Formula, Symmetry, Case, lab value, Functional, Remark, Result
Sc4SSeTe4, R3m, -, -, r2SCAN+rVV10, -, theoretical lowest direct bandgap 0.711 eV
nickeline (NiAs), P63/mmc, +0.75% biaxial strain in the (0001) plane, "unstrained NiAs (niccolite, P63/mmc): band gap 0 eV (metallic, no gap)", DFT (PBEsol), -, theoretical E_gap 0.0 eV
Cd3Zn4S3Te4, R3m, -, -, DFT (PBEsol), -, mean atomic volume 27 Å³/atom
SnTaPt2Se8, P2/m, -, -, r2SCAN+rVV10, -, mean atomic volume 24 Å³/atom
UAg2, Cmcm, -, -, PBEsol+SOC, -, net magnetization 0.9 Bohr magnetons per atom
NbTiSn2Se8, C2/m, -, -, DFT (r2SCAN), -, formation energy -0.7 eV per atom
SbGaSeTe2, R3m, -, -, vdW-DF-C09, -, "near-Fermi-level density of states (DOS, window half-width ≈ 0.2 eV) 0.175 states/eV per atom; elastic stiffness coefficient c11 68.34 GPa; elastic stiffness coefficient c12 49.69 GPa; elastic stiffness coefficient c13 33.21 GPa; elastic stiffness coefficient c33 56.36 GPa; elastic stiffness coefficient c44 2.43 GPa"
Cd2PbSiBi4, I-42m, -, -, PET-OMat-S (machine-learned potential), without LO-TO splitting, top zone-centre optical mode 282 cm⁻¹
Sn3Bi2Se3Te3, C2/m, -, -, OFR2, doubtful: it includes the strain energy of another functional's geometry, formation energy -0.3 eV per atom
C10H16N4O4, P21/c, at 1 GPa, -, PET-OMat-S+D3(BJ) (machine-learned potential), without LO-TO splitting, top zone-centre optical mode 3135 cm⁻¹
C14H10, P21, at 2 GPa, -, HSE06+D3, -, longest H bond length in the first coordination shell 1.084 Å; relative volume variation -11.83 %
silicon carbide (SiC), P3m1, -, "SiC (phase not stated): band gap 2.3 eV (298 K, one of two polymorphs)", GFN1-xTB (tight binding), -, theoretical E_gap 2.2 eV
CoCu2Al4, C2/m, +3% biaxial strain parallel to (001), -, DFT (r2SCAN), -, "near-Fermi-level density of states (DOS, window half-width ≈ 0.2 eV) 0.475 states/eV per atom; energy relative to the unstrained structure 9.789 meV per atom; mean biaxial stress (tension positive) 2.250 GPa"
BaTiAs2O8, P-3, +1.5% biaxial strain parallel to (0001), -, ωB97X, -, theoretical lowest direct bandgap 9.872 eV
NbVRu4Zn2, P4/mmm, +1% axial strain along [110] at fixed cross-section, -, DFT (r2SCAN), -, "near-Fermi-level density of states (DOS, window half-width ≈ 0.2 eV) 0.582 states/eV per atom; energy relative to the unstrained structure 1.766 meV per atom; uniaxial stress σ (positive in tension) 3.950 GPa"
V2WO8, P1, P1 order with 30% unlike pairs, -, hybrid DFT (HSE06), -, theoretical E_gap 2.3 eV
MnIn12, Im-3, P = 1 GPa, -, PBEsol+DMFT, -, largest lasting magnetic moment of any d shell in the paramagnetic regime 3.624 μB; largest instantaneous d-electron local moment 3.747 μB
MgGeSbAs, Ama2, "C2 site ordering, fraction of unlike pairs = 58%", -, OFR2, doubtful: it includes the strain energy of another functional's geometry, formation energy -0.1 eV per atom
SrY2F8, P4/mmm, -, -, vdW-DF-C09, -, bulk modulus B_0 71 GPa
urea (CH4N2O), P-421m, -, -, TASK, -, m_h* (harmonic average over directions) 5.605 mₑ
Hf5TaVC3, P3m1, P = 4.5 GPa, -, DFT (r2SCAN), -, "near-Fermi-level density of states (DOS, window half-width ≈ 0.2 eV) 0.393 states/eV per atom; spin polarization near the Fermi level 17.21 %; largest atomic spin magnetic moment 1.981 μB"
potassium dititanate (K2Ti2O5), C2/m, -, -, HSE06+BSE, -, binding energy of the first direct exciton 1.570 eV; energy of the lowest optically active exciton 3.448 eV; energy at which optical absorption first reaches 10 per micrometre 3.883 eV; spectral reflectance at 589 nm 10.08 %; optical constant n at 589 nm 1.930
Nb4VC3, P63/mmc, -, -, DFT (r2SCAN), -, net magnetization 0.3 Bohr magnetons per atom
U2Ni2In, P4/mbm, "+2.4% biaxial strain in the (001) plane, other dimensions held", -, DFT (r2SCAN), -, "near-Fermi-level density of states (DOS, window half-width ≈ 0.2 eV) 1.819 states/eV per atom; spin polarization near the Fermi level 60.83 %; largest atomic spin magnetic moment 1.963 μB"
Ni2CoIn2, P3m1, -, -, DFT (r2SCAN), -, "near-Fermi-level density of states (DOS, window half-width ≈ 0.2 eV) 0.569 states/eV per atom; spin polarization near the Fermi level -19.19 %; largest atomic spin magnetic moment 1.766 μB"
orthorhombic antiperovskite Sr3SiO, -, under +6.75% shear between [010] and [001], -, DFT (r2SCAN), -, electron band mass 0.19 mₑ
tetragonal strontium zirconium oxide, I4/mcm, -, -, hybrid DFT (HSE06), -, theoretical lowest direct bandgap 5.302 eV
Lu4AsP3, Pm-3m, -, -, DFT-LDA, -, theoretical E_gap 0.0 eV
NbPtNi2Al4, R3m, -, -, SevenNet-0 (machine-learned potential), -, lowest zone-centre optic mode frequency (negative when imaginary) 77.63 cm⁻¹
bromine (Br), I4/mmm, -, "Br (Cmce): volume 32.57 Å³/atom (123 K, diffraction)", optB88-vdW, -, mean atomic volume 30 Å³/atom
Li2BeSnSe4, I-4, -, -, DD-r2SCANH, -, theoretical E_gap 3.3 eV
C14H10B2Cl4O4, P-1, -, -, HSE06+D3(BJ), doubtful, m_h* (harmonic average over directions) 3.756 mₑ